PET-OMAD-S (machine-learned potential) run on L12 scandium trialuminide, at 15 GPa finished: shear modulus (Hill average) = 97.45 GPa, Young's modulus (Hill average) = 238.3 GPa, elastic constant C11 = 253.3 GPa, elastic constant C12 = 88.40 GPa, elastic constant C44 = 109.0 GPa, Poisson's ratio (Hill average) = 0.223 [measured: ScAl3 (L1_2, Pm-3m) at ambient pressure: Young's modulus = 166 GPa (298 K); ScAl3 (Pm-3m) at ambient pressure: shear modulus = 68.4 GPa (polycrystal, ultrasonic pulse echo), Poisson's ratio = 0.201]